HSE06@PBE run on (10-10)-oriented wurtzite AlN surface [No. 186], d_slab = 5.4 Å finished: theoretical smallest valence-to-conduction band gap at the same k-point = 3.877 eV; vs lab value: bulk AlN (wurtzite, P63mc): band gap = 6.2 eV (300 K, direct)
rev-vdW-DF2 run on alpha-SnSe [Pnma], sheet, 4 layers finished: E_vac − E_CBM = 3.86 eV; vs lab value: SnSe (orthorhombic (GeS-type, Pnma)): electron affinity = 4.03 eV ((100) face, photoemission plus optical absorption)